DFT results

Cs2SnI6 (111) surface in Fm-3m, slab thickness = 20.9 Å | HSE06@PBE | ionization potential: 6.34 eV [experimental value: Cs2SnI6 (Fm-3m): ionisation energy = 5.94 eV (powder, 300 K, UPS)]
Al2CS (11-20) surface in R3m, slab thickness = 6.9 Å | r2SCAN+D3(BJ) | ionization potential: 4.99 eV
InP, (110) film, film thickness ~13 Å | HSE06@PBE | ionization potential: 5.57 eV
Ta2O5 in Cmmm, (110) surface, 11.0 Å film | HSE06@PBE | ionization potential: 7.69 eV
NaSrAs (10-10) surface in P-62m, slab thickness = 6.7 Å | WC | ionization potential: 2.30 eV
beta-Si3N4 in P63/m, (0001) surface, 7.3 Å film | HSE06 | ionization potential: 6.61 eV
GaPO4 in I-4, (100) surface, 7.4 Å film | WC | ionization potential: 8.59 eV
AgO (001) surface in P2_1/c, slab thickness = 10.7 Å | revTPSS | ionization potential: 5.69 eV
PbBr2 in Cmce, sheet, thickness of 3 layers | r2SCAN+rVV10 | ionization potential: 7.18 eV
rutile HfO2 in P42/mnm, (001) surface, 11.2 Å film | PBE | ionization potential: 5.47 eV
WSeTe in P-3m1, sheet, thickness 1 layer | rev-vdW-DF2 (remark: doubtful) | ionization potential: 4.81 eV
WMo2S4Se2 in Cm, sheet, 2 layers | PBE+D3(BJ) (remark: doubtful) | ionization potential: 5.14 eV
Rb2NaCoF6 in Fm-3m, (110) surface, 6.1 Å film | rSCAN | ionization potential: 6.33 eV
ordered PbS0.5Se0.5 (110) surface in P4mm, slab thickness = 12.3 Å | PBEsol | ionization potential: 4.43 eV
tetragonal Sr2MgWO6 (100) surface, slab thickness = 5.6 Å | r2SCAN | ionization potential: 5.00 eV
CaMg2Sb2 (10-11) surface in P-3m1, slab thickness = 7.1 Å | PBEsol | ionization potential: 4.90 eV
Rb2SnF6 (10-10) surface in P-3m1, slab thickness = 21.4 Å | PBEsol | ionization potential: 7.42 eV
TiO2(B) in C2/m, (001) surface, 6.3 Å film | PBE | ionization potential: 6.88 eV [experimental value: TiO2 (P42/mnm): ionisation energy = 7.57 eV (single crystal, (001) face, UPS work function plus XPS valence-band edge)]
Cd3S2Se (11-20) surface in P3m1, slab thickness = 4.3 Å | HSE06 | ionization potential: 6.51 eV
w-AlN (10-10) surface, slab thickness = 8.1 Å | HSEsol | ionization potential: 6.52 eV [experimental value: AlN (P63mc): ionisation energy = 9.5 eV (air-exposed epitaxial film, unchanged after sputter and anneal, synchrotron ARUPS)]
Si3H, sheet | r2SCAN | ionization potential: 4.77 eV
2H beta-GaSe, sheet, thickness 1 layer | PBE0@PBE | ionization potential: 6.66 eV [experimental value: GaSe (P-6m2): ionisation energy = 5.4 eV (ultraviolet photoemission in ultrahigh vacuum)]
InGaAlAs3, (100) film, about 8 Å thick ({100} on the underlying tetragonal axes), with P for the outermost As | LDA | ionization potential: 5.26 eV
HfSSe in P3m1, sheet, thickness 1 layer | PBE (remark: doubtful) | ionization potential: 6.01 eV